DFT results

r²SCAN gives SrPt₂Si (P6₂22) an a of 6.158 Å, a lattice constant c of 7.404 Å, a calculated density of 10.36 g/cc, a nearest-neighbor distance averaged over all atoms of 2.555 Å and a separation of the closest pair of atoms of 2.348 Å.
r2SCAN0 gives Ga2Al3N5 (C2/m) a computed largest spacing between adjacent energy levels near the Fermi level of 5.125 eV and a computed HOMO-LUMO energy gap ΔEHL of 5.125 eV. When Al0.6Ga0.4N (alloy, wurtzite, P63mc) is measured, the band gap is 4.72 eV (film, 295 K, optical transmission).
r²SCAN gives PbCuF₄ (C2/m) a largest atomic spin magnetic moment of 0.747 Bohr magnetons.
rev-vdW-DF2 gives the PbHfO₃(1 1 0) surface (C2/m) (11.2-Å-thick slab) an E_vac − E_VBM of 5.11 eV.
r2SCAN+rVV10 gives the Ru₂CoNi₂Al₅(1 1 0) surface (P4mm) (4.2-Å-thick slab) (remark: doubtful: it includes the strain energy of another functional's geometry) a surface energy γ of 2.52 J m-2.
r²SCAN gives a (100) film of CaNi2Ga2 (about 8 Å thick) a work function Φ of 3.94 eV.
MS-B86bl predicts that the RhSn(10-10) surface (P6₃/mmc) (10.1-Å-thick slab) has a work function Φ of 4.11 eV.
MACE-MPA-0 (machine-learned potential) gives Mn₂Au₁₀AlIn (I4/mmm) a bulk modulus B of 98 GPa.
PBEsol+SOC predicts that the (100) surface of UCu2Si2 (I4/mmm) (3.9 Å film) (remark: doubtful: differences from other cells or methods may come from unequal k-meshes, smearings or other settings) has a surface energy γ of 1.99 J m-2.
r²SCAN predicts that neutral Rb on the Ag site in Cs₃RbAg₂P₂ (Pm) (cell size N_atoms = 32) has a largest displacement magnitude among host-lattice atoms of 0.438 Å.
r²SCAN gives Nb3Mo4 (R-3) an a of 12.02 Å and a lattice constant c of 5.555 Å.
r²SCAN gives W5Mo7 (C2/m) an a of 13.40 Å, a b of 3.161 Å, a lattice constant c of 8.923 Å, a calculated density of 13.98 g/cc, a nearest-neighbor distance averaged over all atoms of 2.732 Å and an angle between the a and c axes of the conventional cell of 90.02 degrees.
r2SCAN+SOC predicts that Au₈Sn (I4/mmm) has a mean atomic volume of 17.9 A^3/atom.
MACE-MPA-0 (machine-learned potential) gives Fe₂Ir₂Rh₂Pt₃ (Cm) (remark: not the ground state) an enthalpy of mixing ΔH_mix from the C2/m end members Fe₂Ir₄Pt₃ and Fe₂Rh₄Pt₃ of -6.037 meV per atom.
rMS-RPBEl gives W substituting for V (site 1 of 3) in TiTa2V3C3 (P3m1) (1 in 12) (remark: doubtful: it includes the strain energy of another functional's geometry) a ΔE_sub of 0.37 eV.
LDA predicts that the (100) surface of BaZnAl3 (I-4m2) (13.4 Å film) has a work function Φ of 3.65 eV.
SCAN+rVV10 gives the (010) surface of Ag2TlAsS4 (I222) (10.2 Å film) an E_vac − E_VBM of 5.43 eV.
HSE06 predicts that P substituting for N (4-fold site) in Ca2VN3 (Cmc21) (1 in 18) has an a of 10.74 Å, a b of 6.374 Å, a lattice constant c of 5.412 Å, an average nearest-neighbor distance at the 2-coordinate dopant site of 2.315 Å and a relative change in mean atomic volume of 2.966 %.
r²SCAN predicts that a nanosheet of ordered InTe₀.₅S₀.₅ has a computed largest spacing between adjacent energy levels near the Fermi level of 1.287 eV and a computed HOMO-LUMO energy gap ΔEHL of 1.287 eV.
PBEsol predicts that the (100) surface of PdIn2 (I4/mcm) (13.1 Å film) has a DOS within ~0.2 eV of EF of 0.435 states/eV per atom.
TM gives the Hf₂RuSi₂(1 0 0) surface (P4/mbm) (12.5-Å-thick slab) a computed band-gap energy of 0.00 eV.
PBEsol gives CaY2AlO (P4/mmm) a mean atomic volume of 20.7 A^3/atom.
LDA gives a slab cut parallel to the (010) plane of Ca₂PdAu (thickness ≈ 9 Å, indices referred to the ordered cell, Cu substituted for the outermost Au) (remark: doubtful) a DOS within ~0.2 eV of EF of 0.448 states/eV per atom.
r2SCAN+D3(BJ)-ATM predicts that B substituting for Si in Ba3SiO5 (I4/mcm) (1 in 8) has a total magnetic moment per cell of 1 Bohr magnetons and a largest atomic spin magnetic moment of 0.078 Bohr magnetons.